{"formula": "ZrWMo4N6", "sg": "P3m1", "case": "-1.2% uniaxial strain along [1-100]", "xc": "PET-MAD-S 1.6 (machine-learned potential)", "strain energy [meV atom⁻¹]": 1.626, "longitudinal stress in uniaxial tension (+) or compression (−) [GPa]": -4.209}
{"formula": "trigonal YAl3N4", "sg": "#156", "case": "fixed InAl3N4 cell", "xc": "GGA-PBE", "static ε_r": 10.7}
{"formula": "orthorhombic LaHfNO2", "sg": "#51", "xc": "MACE-MPA-0 (machine-learned potential)", "formation energy per atom [eV/atom]": -2.85}
{"formula": "GaInN2", "sg": "P3m1", "xc": "r²SCAN", "remark": "without LO-TO splitting", "highest optical phonon frequency at Γ [cm-1]": 661}
{"formula": "trigonal WMoSTe3", "sg": "#156", "case": "+3.6% shear, axes [11-20] and [0001]", "xc": "GW (G0W0@PBE)", "theoretical E_g [eV]": 0.78}
{"formula": "B5P3As2", "sg": "R3m", "case": "+3% uniaxial strain along [0001]", "xc": "PET-OMAD-S (machine-learned potential)", "strain energy [meV atom⁻¹]": 11.11, "longitudinal stress in uniaxial tension (+) or compression (−) [GPa]": 9.331}
{"formula": "monoclinic InGa5P3As3", "sg": "#8", "xc": "r²SCAN", "harmonic mean of the directional hole effective masses [m0]": 0.202}
{"formula": "trigonal Mg2Mn4S5Se", "sg": "#156", "xc": "GGA-PBE", "remark": "doubtful", "effective mass of electrons [m0]": 2.70}
{"formula": "orthorhombic KYCuO3", "sg": "#44", "case": "fixed KScCuO3 cell", "xc": "GGA-PBEsol", "average nearest-neighbor distance [Å]": 1.999, "average distance from the Y site to its first coordination shell [Å]": 2.071}
{"formula": "trigonal PbMgSe2", "sg": "#156", "case": "fixed PbCdSe2 cell", "xc": "HSE06@PBE", "theoretical E_g [eV]": 1.59}
{"formula": "tetragonal Mn6SnGe", "sg": "#123", "xc": "GGA-PBE", "remark": "not the ground state", "cell parameter a [Å]": 5.440, "unit-cell edge length c [Å]": 3.582, "crystal density [g/cm3]": 8.160, "average nearest-neighbor distance [Å]": 2.597}
{"formula": "hexagonal NbWTe4", "sg": "#187", "case": "uniaxially strained by +3.6% along [1-100]", "xc": "rev-vdW-DF2", "volume [A^3/atom]": 26.5}
{"formula": "orthorhombic diniobium pentoxide", "sg": "#55", "case": "-1.5% (001) biaxial strain", "lab value": "unstrained Nb2O5 (C2/c): volume = 11.91 Å³/atom (diffraction)", "xc": "GGA-PBE", "volume [A^3/atom]": 17.3}
{"formula": "W4MoN5", "sg": "P-6m2", "case": "-0.8% biaxial strain in the (0001) plane", "xc": "GGA-PBEsol", "average in-plane stress (tensile positive) [GPa]": -5.720}
{"formula": "Ti3Se2O4", "sg": "C2", "xc": "MACE-MPA-0 (machine-learned potential)", "lowest zone-center optical phonon frequency (negative if imaginary) [cm-1]": -27.46}
{"formula": "Al2B4N5Sb", "sg": "P3m1", "xc": "PBE+D3(BJ)", "crystal density [g/cm3]": 3.536, "average nearest-neighbor distance [Å]": 1.705, "cell parameter a [Å]": 2.652, "unit-cell edge length c [Å]": 22.27, "average Sb-site bond length (6 nearest neighbors) [Å]": 2.652}
{"formula": "rhombohedral Li2TaNbO6", "sg": "#146", "case": "R3 ordering, 100% unlike pairs", "xc": "GGA-PBE", "E_rel (reference: R3 ordering, 25% unlike pairs) [meV atom⁻¹]": -29.30}
{"formula": "rutile tin(IV) oxide", "case": "+0.8% (001) biaxial strain", "lab value": "unstrained SnO2 (P42/mnm): volume = 11.97 Å³/atom (diffraction)", "xc": "PBE+D3(BJ)", "volume [A^3/atom]": 12.5}
{"formula": "FeVO4", "sg": "Cmmm", "lab value": "FeVO4 (P-1): ordered moment = 4.51 μB (for Fe, the largest of three sites, along the ellipse's major axis, at 2 K, by neutron diffraction)", "xc": "LDA", "density of states N(E) averaged over approximately E_F ± 0.2 eV [states/eV per atom]": 0.727, "spin polarization around the Fermi energy [%]": -62.14, "largest single-site spin moment (m_max) [μB]": 1.286}
{"formula": "FeCoNi6", "sg": "P4/mmm", "xc": "GGA-PBE", "density of states N(E) averaged over approximately E_F ± 0.2 eV [states/eV per atom]": 1.248, "spin polarization around the Fermi energy [%]": -75.16, "largest single-site spin moment (m_max) [μB]": 2.789}
{"formula": "tetragonal Sb2S2Te", "sg": "#139", "xc": "GGA-PBE", "volume [A^3/atom]": 25.9}
{"formula": "tetragonal Zn5S4Se", "sg": "#119", "xc": "LAK", "remark": "doubtful: the cell isn't fully relaxed", "effective mass of electrons [m0]": 0.20}
{"formula": "HfZrSn2Se8", "case": "sheet, +3% biaxial strain in its plane", "xc": "PET-OMAD-S (machine-learned potential)", "strain energy [meV atom⁻¹]": 15.21, "avg. in-plane σ_2D (tension > 0) [N/m]": 1.836}
{"formula": "orthorhombic MnFePd3Ni3", "sg": "#38", "case": "+3% (001) biaxial strain", "xc": "RPBE", "net magnetization [μB per atom]": 1.23}
{"formula": "tetragonal SrPbZr2O6", "sg": "#123", "xc": "GGA-PBE", "volume [A^3/atom]": 14.6}
{"formula": "Sr3HfTi2O9", "sg": "P-3m1", "case": "-1.5% biaxial strain in the (0001) plane", "xc": "HSE", "theoretical minimum direct band gap [eV]": 4.052}
{"formula": "trigonal GaB2As3", "sg": "#156", "case": "fixed AlB2As3 cell", "xc": "GGA-PBEsol", "bulk elastic modulus [GPa]": 100}
{"formula": "cubic FeCoNi2", "sg": "#216", "xc": "GGA-PBEsol", "density of states N(E) averaged over approximately E_F ± 0.2 eV [states/eV per atom]": 1.094, "average v_F [10⁵ m/s]": 2.284, "spin polarization around the Fermi energy [%]": -65.67, "largest single-site spin moment (m_max) [μB]": 2.632}
{"formula": "rhombohedral LiAgCl2", "sg": "#166", "case": "uniaxially strained by +0.8% along [1-100]", "xc": "SevenNet-l3i5 (machine-learned potential)", "volume [A^3/atom]": 19.9}
{"formula": "orthorhombic CuBiTeCl2", "sg": "#63", "xc": "r2SCAN+D3(BJ)", "harmonic mean of the directional hole effective masses [m0]": 1.122}
{"formula": "trigonal TaNbP2", "sg": "#156", "xc": "GGA-PBE", "volume [A^3/atom]": 19.6}
{"formula": "monoclinic WMoS2Se2", "sg": "#8", "case": "(100)-plane biaxial strain: +1.5%, cell clamped out of plane", "xc": "LDA", "remark": "doubtful", "effective mass of electrons [m0]": 0.64}